Calculated properties

* PtTe2 (P-3m1): r2SCAN+D4 volume 25 Å³ per atom [observed: volume 24.43 Å³/atom (diffraction)]
* Na2CdSiO4 (Pc): r2SCAN bulk modulus 75 GPa
* Li2NiO2 (P-3m1): r2SCAN density 4.20 g/cm³, energy above competing phases 30 meV/atom, cohesive energy 4.35 eV/atom
* Ba2NiTeO6 (P-3m1): r2SCAN+U energy of formation -2.2 eV per atom